TaTiW₂ [Imm2]
functional: MACE-MPA-0 (machine-learned potential)
ΔEf: -0.07 eV/atom

cubic perovskite SrFeO₃
functional: r²SCAN
remark: without LO-TO splitting
maximum zone-center phonon frequency (no LO-TO splitting): 536 cm⁻¹
observed: highest zone-centre phonon 559 cm⁻¹ (cubic perovskite, 300 K, far-infrared ellipsometry)

ZrNbGe₂Sb₂ [P4mm], -1% biaxial strain in the (001) plane
functional: PBEsol
density of states within about 0.2 eV of the Fermi energy: 0.281 states/eV per atom
strain-induced change in total energy: 3.032 meV/atom
average in-plane stress (tensile positive): -2.541 GPa

Al₃Cu₂Ni [Imma]
functional: r²SCAN
B0: 125 GPa

CdSc₃N [Pm3̄m]
functional: TM
average volume per atom: 17.7 Å^3/atom

In₂Al₃As₃P₂ [Imm2]
functional: SevenNet-0 (machine-learned potential)
shear modulus (VRH average): 28.37 GPa
Hill-averaged Young's modulus: 74.27 GPa
Poisson's ratio (Hill): 0.309
estimated Vickers hardness (empirical correlation): 4.284 GPa
longitudinal sound speed in the polycrystalline material: 5.030 km/s
aggregate shear-wave velocity VS: 2.644 km/s

AlRu₂B₂ [P4/mbm]
functional: HSE06
density of states within about 0.2 eV of the Fermi energy: 0.247 states/eV per atom

Ga2Al2BSb5 [R3m]
functional: HSE06
ΔEf: -0.03 eV/atom

ordered CdS₀.₂₅Se₀.₇₅ [Pm], -1.6% biaxial strain in the (001) plane
functional: PBEsol
strain-induced change in total energy: 3.104 meV/atom
average in-plane stress (tensile positive): -1.137 GPa

NaAuF₆ [R3̄]
functional: r2SCAN+D3(BJ)-ATM
remark: without LO-TO splitting
maximum zone-center phonon frequency (no LO-TO splitting): 627 cm⁻¹

CsYSe2 [R3m]
functional: SCAN
CBM effective mass: 0.54 m₀

CsKZrF₆ [P312], -4.5% biaxial strain in the (10-10) plane, other dimensions held
functional: HSEsol
theoretical minimum direct band gap: 9.064 eV

Li2H6PtO6 [P-3], -0.75% biaxial strain in the (0001) plane
functional: MACE-MPA-0+D3(BJ) (machine-learned potential)
remark: without LO-TO splitting
maximum zone-center phonon frequency (no LO-TO splitting): 3299 cm⁻¹

SrSnSe2 [R-3m]
functional: PBEsol
remark: doubtful
static dielectric constant ε0: 33.2

Ti₃Al₅ [Fmm2]
functional: MACE-MPA-0 (machine-learned potential)
B0: 114 GPa

trigonal Se [P3121], +1% uniaxial strain along [0001]
functional: HSE06+D3(BJ)
theoretical bandgap energy: 1.39 eV
observed: unstrained Se (grey (trigonal), P3121): band gap 1.8 eV